| formula | symmetry | system | experimental value | theory | remark | result |
|---|---|---|---|---|---|---|
| Fe4PdPt3 | I4/mmm | - | - | DFT-PBEsol | - | speed of sound (shear waves, polycrystal) 2.703 km s⁻¹; Debye temperature from elastic constants 378.7 K |
| ZrRhNiIn | F-43m | - | - | MACE-MPA-0 (machine-learned potential) | - | polycrystalline shear modulus in the Voigt-Reuss-Hill approximation 30.22 GPa; Hill-averaged Young's modulus 84.40 GPa; elastic stiffness c11 146.1 GPa; elastic stiffness c12 130.6 GPa; elastic stiffness c44 67.86 GPa; Hill-averaged Poisson ratio 0.396 |
| Al2GaBN4 | I-42m, #121 | -1% isotropic strain within the (001) plane | - | DFT-PBEsol | - | n_avg (long-wavelength limit, mean over directions) 2.279; signed birefringence (nε − nω) -0.049 |
| ordered CdTe0.25S0.75 | P-43m, #215 | - | - | WC | - | calculated electronic band gap 0.53 eV |
| intermetallic Zr5TaAu2 | P-4m2, #115 | - | - | PET-OMat-S (machine-learned potential) | without LO-TO splitting | highest-frequency Γ mode without LO–TO splitting 236 cm^-1 |
| ordered InSb0.75As0.25 | P3m1, #156 | - | - | PET-OMat-S (machine-learned potential) | metallic, and in good metals electrons carry most of the heat; the lattice part leaves out scattering by electrons, so may be too high | mean κ_lat (T = 300 K) 7.661 W/m-K; phonon thermal conductivity perpendicular to the c-axis at 300 K 7.844 W/m-K; lattice contribution to the c-axis thermal conductivity at 300 K 7.296 W/m-K; Tr(κL)/3 at 300 K with zero isotopic mass variance 7.684 W/m-K |
| V2CAl | R-3m | - | V2CAl (P63/mmc): formation enthalpy = -188 kJ/mol (give or take 0.037, at 298 K, from a reaction's equilibrium temperature) | DFT-r2SCAN | - | formation enthalpy -0.52 eV/atom |
| KLu2NbO6 (potassium lutetium niobium oxide) | C2/m, #12 | - | - | DFT-PBEsol | - | ε(0) 17.7 |